Task: estimate the HSE06+D3(BJ) result for Cl substituting for Te in Sb2Se2Te (R3m) (1 in 7).
Answer: calculated widest gap near the Fermi level 0.477 eV and calculated gap between filled and empty levels 0.000 eV

Task: estimate the DSH result for S<sub>O</sub> (3-fold site) in Bi<sub>12</sub>SnO<sub>20</sub> (I23) (site fraction 1/20).
Answer: calculated widest gap near the Fermi level 3.682 eV and calculated gap between filled and empty levels 3.682 eV
In experiments on undoped Bi12SnO20 (I23), the band gap is 2.86 eV (powder, 295 K, diffuse reflectance).

Task: estimate the HSE06 result for Sn substituting for Si (6-fold site) in Fe3Al2Si3 (P-1) (1 in 12).
Answer: calculated widest gap near the Fermi level 0.969 eV and calculated gap between filled and empty levels 0.969 eV
Experiment gives undoped Fe3Al2Si3 (P-1) a band gap of 0.18 eV (polycrystal, Arrhenius plot of resistivity).

Q: What does HSE06 give for neutral V<sub>Tl</sub> in KTlCl<sub>2</sub> (R-3m) (28 atoms/cell)?
A: The calculated widest gap near the Fermi level is 4.768 eV and the calculated gap between filled and empty levels is 0.000 eV.

Task: estimate the DSH result for In<sub>2</sub>Ga<sub>2</sub>AlN<sub>5</sub> (Cm).
Answer: calculated widest gap near the Fermi level 2.227 eV and calculated gap between filled and empty levels 2.227 eV

Task: estimate the HSE06 result for Ir<sub>Sn</sub> in 2H-SnS<sub>2</sub> (P-3m1) (site fraction 1/9) (remark: doubtful: a missing or small moment may come from starting with too little spin, or none).
Answer: calculated widest gap near the Fermi level 2.132 eV and calculated gap between filled and empty levels 0.000 eV
Experiment gives undoped SnS2 (P-3m1) a band gap of 2.34 eV (indirect absorption edge at 5-300 K).

Task: estimate the r2SCAN+D3(BJ) result for Re<sub>Zn</sub> in beta-ZnMoO<sub>4</sub> (site fraction 1/4).
Answer: calculated widest gap near the Fermi level 1.353 eV and calculated gap between filled and empty levels 0.161 eV
When undoped ZnMoO4 (wolframite, P2/c) is measured, the band gap is 3.22 eV.

Q: What does r2SCAN+D3(BJ) give for N<sub>S</sub> (site 3 of 4) in Ca<sub>2</sub>GeS<sub>4</sub> (P2<sub>1</sub>) (site fraction 1/16)?
A: The calculated widest gap near the Fermi level is 1.518 eV and the calculated gap between filled and empty levels is 1.518 eV.